PtTe (P-3m1)
functional: r2SCAN+rVV10
net magnetization: 0.0 Bohr magnetons per atom

NdZnPO (R-3m)
functional: r2SCAN
remark: 4f moments left out
net magnetization: 0.0 Bohr magnetons per atom
lab value: saturation moment per atom = 0.42 μB (trigonal rhombohedral bilayer triangular lattice, single crystal, in a saturating field, magnetization)

Ca3Sn12(BO3)10 (P-1)
functional: r2SCAN
net magnetization: 0.0 Bohr magnetons per atom

Cd5Ti7SnO20 (P1)
functional: r2SCAN
net magnetization: 0.0 Bohr magnetons per atom

Na2Ni3S4 (R-3m)
functional: r2SCAN
net magnetization: 0.0 Bohr magnetons per atom

PdPt2In3 (Cmmm)
functional: r2SCAN+rVV10
net magnetization: 0.0 Bohr magnetons per atom

TeCl2F2 (P-3)
functional: r2SCAN+D4
net magnetization: 0.0 Bohr magnetons per atom

Hf2PbH2 (P-3m1)
functional: rev-vdW-DF2
net magnetization: 0.0 Bohr magnetons per atom

CaGe3Sb3Te (P4/mmm)
functional: r2SCAN
remark: the magnetic order is undecided
net magnetization: 0.1 Bohr magnetons per atom

Pd4Be3Al (P4/mmm)
functional: r2SCAN
net magnetization: 0.0 Bohr magnetons per atom

Ac2BeO4 (P21/c)
functional: r2SCAN
net magnetization: 0.0 Bohr magnetons per atom

TmMgPb (I4/mmm)
functional: r2SCAN
remark: 4f moments left out
net magnetization: 0.0 Bohr magnetons per atom